dolomite CaMgC2O6, +0.8% uniaxial strain along [11-20] / DD-r2SCANH / theoretical bandgap energy 9.8 eV
MnNbS4 (space group P2/m) / rev-vdW-DF2 / density of states within about 0.2 eV of the Fermi energy 0.434 states/eV per atom / spin polarisation of the electronic states near the Fermi level -64.91 % / largest atomic spin magnetic moment 2.208 Bohr magnetons
Au3Cd2AsO6 (space group C2/m), on the lattice of Ag3Cd2AsO6 / PBEsol / theoretical bandgap energy 0.0 eV
HfOSe (space group P4/nmm), -2.25% biaxial strain in the (110) plane, other dimensions held / HSE06 / theoretical bandgap energy 1.4 eV
YLu2TaO7 (space group Cmcm) / PBEsol / directionally averaged hole effective mass (harmonic mean) 1.613 m₀
Ga2Al2NAs3 (space group P-4m2), +2.25% biaxial strain in the (001) plane, other dimensions held / r2SCAN / E_onset (α = 10 μm⁻¹) 1.754 eV / optical reflectance for 589 nm light 30.45 % / index of refraction at 589 nm 3.302 / extinction coefficient κ (λ = 589 nm) 0.695 / index of refraction at 193 nm 1.587 / extinction coefficient κ (λ = 193 nm) 2.731
Sc3TiO (space group Pm-3m) / SCAN (remark: not the ground state) / V/N 18 A^3/atom
Mg2Ge2Se3Te3 (space group Cm) / r2SCAN+rVV10 / V/N 27 A^3/atom
YAgAl (space group P63/mmc) / LDA (remark: doubtful: the average over energy may be far from the value at the Fermi level itself, and can even change the other way) / density of states within about 0.2 eV of the Fermi energy 0.673 states/eV per atom
TaMo3S8 (space group Imm2) / HSE06+D3(BJ) / density of states within about 0.4 eV of the Fermi energy 0.181 states/eV per atom
Ni3Au2CuSn2 (space group Pm), +2.4% uniaxial strain along [100] / r2SCAN / distance from copper to the furthest atom in its first coordination sphere 2.976 Å / average lateral strain -0.927 %
RbAuCl4 (space group P21/c) / optB88-vdW / electron effective mass 0.92 m₀
LuScSe2 (space group P-3m1) / HSE06 (remark: doubtful: it includes the strain energy of another functional's geometry) / ΔH_f -1.8 eV/atom
WTiTa2O8 (space group Cm) / PET-OMat-S (machine-learned potential) / G_VRH 53.25 GPa / Young's modulus (Voigt–Reuss–Hill average) 143.6 GPa / Poisson's ratio (Voigt–Reuss–Hill average) 0.349 / aggregate compressional wave velocity V_P 5.591 km/s / polycrystalline transverse sound velocity 2.694 km/s / Debye temperature (elastic) 377.6 K
SrZrN2 (space group I-42d) / optB88-vdW / theoretical bandgap energy 2.3 eV
BaTl2Se2O8 (space group R-3m) / LAK / theoretical minimum direct band gap 4.851 eV
Sn3Ta2SSe9 (space group P3m1) / HSE06 / theoretical bandgap energy 0.0 eV
thoreaulite (Ta2SnO6), -1.5% biaxial strain in the (010) plane / GLLB-SC (remark: doubtful) / electron effective mass 1.87 m₀
PtCd3 (space group I4/mmm) / PET-OMat-S (machine-learned potential) / B_0 90 GPa
CsMnSb (space group P4/nmm), on the lattice of RbMnSb / DD-r2SCANH / theoretical minimum direct band gap 1.292 eV / largest atomic spin magnetic moment 4.205 Bohr magnetons [experimental value: unstrained CsMnSb (P4/nmm): ordered moment 4.31 μB (powder, for Mn, 10 K, neutron diffraction)]
Nb2TiMo (space group P4/mmm), +0.5% uniaxial strain along [001] / PBEsol / density of states within about 0.2 eV of the Fermi energy 1.341 states/eV per atom / average band velocity magnitude at E_F 3.983 10⁵ m/s / E_strain 0.035 meV/atom / σ_uniaxial (tensile > 0) 0.816 GPa
B2 CdO, at 6 GPa / LDA / density of states within about 0.2 eV of the Fermi energy 0.221 states/eV per atom / average band velocity magnitude at E_F 1.689 10⁵ m/s
TaAsTe (space group P4/nmm) / PBEsol / ΔH_f -0.1 eV/atom
WTiTe4 (space group Cmm2) / rev-vdW-DF2 / ΔH_f -0.3 eV/atom
V6WRu (space group P4/mmm) / HSE06 / density of states within about 0.2 eV of the Fermi energy 0.679 states/eV per atom
PbCd4Te5 (space group I4/mmm) / PBEsol / ΔH_f -0.3 eV/atom
Pb3HgS4 (space group P1) / HSE06 / theoretical minimum direct band gap 1.315 eV
anti-NiAs-type NbN, +3.38% shear strain between [0001] and [1-100] / LDA / density of states within about 0.2 eV of the Fermi energy 0.215 states/eV per atom / average band velocity magnitude at E_F 4.430 10⁵ m/s
WTe2 (space group P63mc) / rev-vdW-DF2 / V/N 25 A^3/atom
AgInSe2 (space group Pm), Pm order with 67% unlike pairs / MACE-MPA-0 (machine-learned potential) / energy relative to the R3m ordering -59.67 meV/atom
Ti5Mo4Ir (space group P4/mmm) / r2SCAN / ΔH_f -0.3 eV/atom
Sc3CuAu (space group P2/m) / PET-OMat-S (machine-learned potential) / V/N 21 A^3/atom